First-principles data

Nb in Cccm, (001) surface, 4.8 Å film / HSE12s+SOC (remark: doubtful: it includes the strain energy of another functional's geometry) / surface energy 2.3 J/m²; vs experiment: Nb (Im-3m): mean surface energy 2.1 J/m² (high temperature, near melting point)
chalcopyrite AgAlS2, Sn at the Ag position (SnAg), 1 in every 8 substituted / LDA (remark: doubtful) / computed widest gap near the Fermi level 0.997 eV; vs experiment: undoped AgAlS2 (chalcopyrite, I-42d): band gap 3.13 eV
Rb3NbS2Te2 in Fmm2 / HISS / elastic Debye temperature 124.7 K
Pt2Si in P31m, Au at the Pt position (AuPt) (11-fold site), 1 in every 18 substituted / HSE12 / density of states within about 0.4 eV of the Fermi level 0.090 states/eV per atom
Ru4GeSi3 in P4/mmm, (110) face, 8.3 Å thick film / GGA-PBEsol / surface energy 1.8 J/m²
Ru2IrO6 in P-3m1, (10-11) face, 11.2 Å thick film / GGA-PBEsol / work function 5.7 eV
Y2Sn3Sb in I41/amd, neutral interstitial Ne atom (Ne(i)), 24-atom simulation cell / vdW-DF3-opt1 / density of states within about 0.4 eV of the Fermi level 0.321 states/eV per atom
ZnGeAs2 in P-4m2, Bi substituting for Ge, 1 in 8 / r²SCAN / density of states within about 0.4 eV of the Fermi level 0.111 states/eV per atom
WPtCu in P4/nmm / vdW-DF (remark: doubtful: it includes the strain energy of another functional's geometry) / formation energy -0.1 eV per atom
ZrCoC in P-62m, (10-10) face, 5.1 Å thick film / r2SCAN+rVV10 / density of states within about 0.2 eV of the Fermi level 0.471 states/eV per atom / largest spin moment on one atom 1.655 μB
Sr2MgIr3Sb4 in C222, Fe at the Ir position (FeIr) (4-fold site), 1 in every 9 substituted / mBEEF / density of states within about 0.4 eV of the Fermi level 0.455 states/eV per atom / spin polarisation near the Fermi level -5.86 % / net spin moment of the cell 3.248 μB / largest spin moment on one atom 2.990 μB
GeSe in Imm2, (010) surface, 15.8 Å film / HSE / ionization energy 5.4 eV; vs experiment: GeSe (orthorhombic (GeS-type, Pnma)): ionisation energy 5.47 eV (photoemission)